Sc2ZnSi (P4/mmm), at 4.5 GPa
functional: DFT (PBEsol)
atomic volume: 16.8 Å³/atom

CdTe2Zn (R3m)
functional: MACE-MPA-0 (machine-learned potential)
atomic volume: 33.2 Å³/atom

ScGaP2O8 (P-4)
functional: DFT (PBEsol)
atomic volume: 17.2 Å³/atom

CoMnNi3Pd3 (P-4m2)
functional: DFT (PBEsol)
atomic volume: 12.4 Å³/atom

InO3Sc (R3c), -2.4% biaxial strain in the (0001) plane
functional: DFT (PBEsol)
atomic volume: 11.9 Å³/atom

Mo3S6Se2Ta (Pm), -2% biaxial strain in the (001) plane
functional: GFN1-xTB (tight binding)
atomic volume: 17.3 Å³/atom

LaPdAl3 (I4mm)
functional: DFT (PBE)
atomic volume: 20.7 Å³/atom

CoS (P4/nmm)
functional: PBE+D3(BJ)
atomic volume: 15.0 Å³/atom
measured: CoS (P63/mmc): volume = 12.66 Å³/atom (diffraction)

HfCr (P-6m2)
functional: MACE-MPA-0 (machine-learned potential)
atomic volume: 17.6 Å³/atom

γ-Si3N4 (Fd-3m), +0.8% biaxial strain in the (110) plane
functional: PET-OMAD-S (machine-learned potential)
atomic volume: 8.4 Å³/atom
measured: unstrained Si3N4 (P63/m): volume = 10.40 Å³/atom (295 K, diffraction)

MoNRu (I-4m2), at 12 GPa
functional: r2SCAN meta-GGA
atomic volume: 11.3 Å³/atom

C3GeTa4 (P-43m), +1.5% uniaxial strain along [001]
functional: vdW-DF
atomic volume: 16.9 Å³/atom

Mo3S8W (Pmm2)
functional: rev-vdW-DF2
atomic volume: 17.9 Å³/atom

CdCuO4Zn2 (Pm)
functional: DFT (PBEsol)
atomic volume: 12.5 Å³/atom

lanthanum silver oxysulfide (LaAgOS) (P3m1), -0.8% biaxial strain in the (0001) plane
functional: PET-OMat-S (machine-learned potential)
atomic volume: 22.0 Å³/atom
measured: unstrained LaAgOS (P4/nmm): volume = 18.74 Å³/atom (diffraction)

AgGaSi (F-43m)
functional: PET-OMat-S (machine-learned potential)
atomic volume: 19.0 Å³/atom

γ′-Ni3Al (Pm-3m)
functional: EAM (force field)
atomic volume: 11.0 Å³/atom

O3PbRb2 (Cmcm), -0.8% uniaxial strain along [100]
functional: SevenNet-0 (machine-learned potential)
atomic volume: 21.3 Å³/atom
measured: unstrained O3PbRb2 (Cmc21): volume = 20.34 Å³/atom (diffraction)

InAlN2 (Cm), -0.8% biaxial strain in the (001) plane
functional: DFT (PBEsol)
atomic volume: 12.7 Å³/atom

FISr (P63/mmc)
functional: DFT (PBE)
atomic volume: 27.0 Å³/atom

SnGeO4 (Cmmm), +3% uniaxial strain along [001]
functional: rigid-ion Morse (force field)
atomic volume: 10.8 Å³/atom

Ge2SeTe (P21/m)
functional: rev-vdW-DF2
atomic volume: 25.6 Å³/atom

CoHf3Hg2Y3 (Amm2), -1.6% uniaxial strain along [010]
functional: DFT (PBEsol)
atomic volume: 22.5 Å³/atom

pyrite-type silicon diphosphide (Pa-3)
functional: PBE+D3
atomic volume: 15.6 Å³/atom
measured: volume = 15.36 Å³/atom (diffraction)

HZO (HfZrO4) (Pc)
functional: PET-OMat-S (machine-learned potential)
atomic volume: 11.9 Å³/atom

rutile molybdenum dioxide, +1.2% uniaxial strain along [001]
functional: DFT (PBE)
atomic volume: 11.6 Å³/atom
measured: unstrained MoO2 (P42/mnm): volume = 11.02 Å³/atom (diffraction)

CoPt2Rh (C2/m), -1% uniaxial strain along [001]
functional: SevenNet-l3i5 (machine-learned potential)
atomic volume: 14.4 Å³/atom

Al3InAs4 (P-43m)
functional: PBE+D3
atomic volume: 24.4 Å³/atom

CuAu-ordered GaInP2, at 1.5 GPa
functional: GFN1-xTB (tight binding)
atomic volume: 23.6 Å³/atom

Al2CuTi3 (P2/m)
functional: DFT (PBEsol)
atomic volume: 15.1 Å³/atom

SrScFeMnO6 (R3)
functional: DFT (PBE)
atomic volume: 11.4 Å³/atom

Co3Ni3Pt2 (Pm), +3% uniaxial strain along [010]
functional: DFT (PBEsol)
atomic volume: 12.0 Å³/atom